DFT results

[PBEsol] SrAuBi [P63mc]: mean atomic volume = 28.6 Å3/atom [experiment: SrAuBi (P63/mmc): volume 28.80 Å³/atom (diffraction)]
[HSE06] AlBr8Cu2In [C2], 2 + 2 superlattice: avg. distance from In to its 4 NNs = 2.530 Å, avg. distance from Al to its 4 NNs = 2.319 Å
[PET-OMat-S (machine-learned potential)] As2BiSbSc4 [R-3m], 1 + 1 superlattice: E_f = -1.06 eV per atom
[r²SCAN] Hf4C [Pm-3m]: near-Fermi-level density of states (DOS, window half-width ≈ 0.4 eV) = 1.128 states/eV per atom
[rSCAN] Al2Co2Ge [P-3m1]: near-Fermi-level density of states (DOS, window half-width ≈ 0.4 eV) = 0.590 states/eV per atom
[PBEsol] InAl2GaP2Sb2 [P1]: mean atomic volume = 25.5 Å3/atom
[rev-vdW-DF2] Al2BrClSSe [Pm], 1 + 1 superlattice: mean atomic volume = 25.4 Å3/atom
[r²SCAN] Ba2Sr3Pd [Immm]: near-Fermi-level density of states (DOS, window half-width ≈ 0.4 eV) = 0.973 states/eV per atom